DFT results

crystal; symmetry; functional; bulk modulus K [GPa]; expt.
Ge₂Sb₄Se₃Te₅; R3m, no. 160; rVV10; 36; -
Bi₂ScSbSe₆; Cm, no. 8; rVV10; 36; -
Ni₄PdSc₅; P4/mmm, no. 123; SevenNet-0 (machine-learned potential); 107; -
V₂Ti₂ZrN₅; I4/mmm, no. 139; DFT (PBEsol); 294; -
Sn₃Mn₂O₈; C2/m, no. 12; DFT (PBEsol); 126; -
InRhZrMg; F-43m, no. 216; DFT (PBEsol); 127; -
Sc2O3; R-3c; r2SCAN meta-GGA; 188; Sc2O3 (Ia-3): bulk modulus 198 GPa (single crystal, equation of state)
Te₄Bi₃AsCl₄; Cm, no. 8; PET-MAD-S 1.6+D3(BJ) (machine-learned potential); 21; -
Ca₃SbBr₃; Pm-3m, no. 221; SevenNet-0 (machine-learned potential); 34; -
SrCa5Mg4; P4/mmm; DFT (PBEsol); 23; -
CoBaTe₂O₈; C2/m, no. 12; DFT (PBEsol); 40; -
Sc2Cu2Bi; P4/mbm; DFT (PBEsol); 90; -